formula; symmetry; system; method; remark; result; experimental value
Zr3Ta4C7; C2/m; phosphorus at the carbon position (next to 6 Ta), x_P = 14.3%; AM05; -; near-Fermi-level density of states (DOS, window half-width ≈ 0.4 eV) 0.311 states/eV per atom; -
G-phase V6Ni16Si7; -; -; DFT (LDA); -; "near-Fermi-level density of states (DOS, window half-width ≈ 0.4 eV) 0.973 states/eV per atom; spin polarisation near the Fermi level 16.32 %; highest spin magnetic moment among all atomic sites 0.787 Bohr magnetons"; -
hcp Sr; P63/mmc; -; DFT (r2SCAN); -; "lattice constant a 4.287 Å; cell length c 7.168 Å; theoretical density 2.551 g/cc; avg. NN distance r_NN 4.287 Å; shortest nearest-neighbor distance 4.287 Å"; a = 4.32, c = 7.06 Å (β (hcp), high-temperature phase), density = 2.55 g/cm³ (hcp, 521 K, X-ray)
TaB; -; (110) thin film, roughly 11 Å in thickness, outermost Ta sites occupied by Hf; DFT (PBE); -; work function φ 3.7 eV; -
BiSbSeTe2; Cm; -; DFT (PBE); -; formation energy -0.2 eV/atom; -
InGaPSb; R3m; zinc at the indium position, 1/7 substitution; WC; doubtful: it includes the strain energy of another functional's geometry; substitutional energy -0.1 eV; -
W2SSe3; P3m1; neutral Se-on-S antisite, 24-atom cell, from the pure elements; LAK; doubtful: it includes the strain energy of another functional's geometry; E_f 0.7 eV; -
ScGaAlInO6; R3; -; BLYP; -; direction-averaged hole mass m_h (harmonic mean) 1.820 mₑ; -
ordered AlTe0.5Se0.5; -; free-standing 2D crystal; DFT (PBEsol); -; valence band maximum below the vacuum level 5.6 eV; -
CuPt-ordered InGaP2; R3m; (11-20) surface, 4.0 Å film; DFT (LDA); -; CBM depth below vacuum 3.9 eV; -
ScInZr2N4; R3m; gallium at the indium position, 1/4 substitution; PET-OMAD-S (machine-learned potential); -; substitutional energy -0.5 eV; -
InGaZnO4(11-20) surface; R3m; 6.6 Å slab; PET-OMat-S (machine-learned potential); -; surface formation energy 1.0 J/m²; -
BP; -; neutral boron monovacancy in a sheet, 32-site supercell; DFT (PBE); -; "thickness t measured between outermost atomic centres 0.000 Å; avg. 1NN radial relaxation around the defect (+ outward, − inward) -0.080 Å; maximum host-atom displacement 0.080 Å"; -
TiSnS4; -; free-standing 2D crystal; DFT (PBEsol); doubtful: it includes the strain energy of another functional's geometry; formation energy -0.8 eV/atom; -
Ga2Al2NAs2P; Cm; -; MACE-MPA-0 (machine-learned potential); -; ΔE_mix vs. Cm Ga2Al2NP3 and Cm Ga2Al2NAs3 22.64 meV atom⁻¹; -
Hf5Zr; P-6m2; tantalum at the hafnium position (site 2 of 3), 1/20 substitution; DFT (PBEsol); -; near-Fermi-level density of states (DOS, window half-width ≈ 0.4 eV) 0.966 states/eV per atom; -
GeBiSbTe4; R3m; sheet, 1 layer; MS2; doubtful; valence band maximum below the vacuum level 5.1 eV; -
TiVS4; P2/m; -; MACE-MPA-0 (machine-learned potential); doubtful: it includes the strain energy of another functional's geometry; formation energy -1.0 eV/atom; -
Sb2OS2; C2/m; free-standing 2D crystal, 2L; optB88-vdW; -; valence band maximum below the vacuum level 5.4 eV; -
GaAlN2; Pmn21; (100) surface, 6.3 Å film; HSE06@PBE; -; computed direct band gap 3.440 eV; -
Mg2PtSi; P63/mmc; -; PET-OMat-S (machine-learned potential); -; volume per atom 17 A^3/atom; volume = 16.73 Å³/atom (diffraction)
Heusler ZrCo2Sn; Fm-3m; (110) surface, 8.8 Å film; DFT (PBEsol); -; magnetic moment per atom 0.2 μB per atom; -
PbBrI; P3m1; sheet, 4 layers; DFT (LDA); -; cleavage energy E_cl 0.1 J/m²; -
rock-salt PbSe(110) surface; Fm-3m; 8.8 Å slab; DFT (r2SCAN); -; CBM depth below vacuum 3.4 eV; PbSe (Fm-3m): electron affinity = 4.2 eV
RuCu(10-10) surface; R-3m; 6.0 Å slab; DFT (PBEsol); doubtful; near-Fermi-level density of states (DOS, window half-width ≈ 0.2 eV) 1.341 states/eV per atom; -
CsCl-type RuSi(110) surface; Pm-3m; 16.5 Å slab; SevenNet-0 (machine-learned potential); -; surface formation energy 0.7 J/m²; -
MgNiO2; R-3m; neutral hydrogen interstitial defect, 28-site supercell; PBE0; -; "computed max. energy gap near E_F 3.820 eV; computed HOMO-LUMO gap 3.820 eV; total magnetization of the cell 13 Bohr magnetons; highest spin magnetic moment among all atomic sites 1.699 Bohr magnetons"; -
CuSnO2; P4mm; free-standing 2D crystal, 2L; DFT (LDA); doubtful; near-Fermi-level density of states (DOS, window half-width ≈ 0.2 eV) 0.439 states/eV per atom; -
MnFe2Co; P3m1; -; PET-OMat-S (machine-learned potential); -; "c44 114.5 GPa; ν (Hill average) 0.116; aggregate compressional wave velocity V_P 5.720 km s⁻¹; S-wave velocity of the polycrystalline material 3.771 km s⁻¹; Debye temperature from elastic wave velocities 564.7 K"; -
NaHgH3; Pm-3m; -; DFT (PBE); -; volume per atom 13 A^3/atom; -
rock-salt LiF(001) surface; -; 5.9 Å slab; MS2; -; CBM depth below vacuum 0.6 eV; LiF (Fm-3m): electron affinity = 1 eV (nanostructure, 15 nm nanocrystalline film on Si(001), not epitaxial, (e)
ordered Sn0.5Si0.5; I-4m2; -; DFT (PBEsol); -; volume per atom 21 A^3/atom; -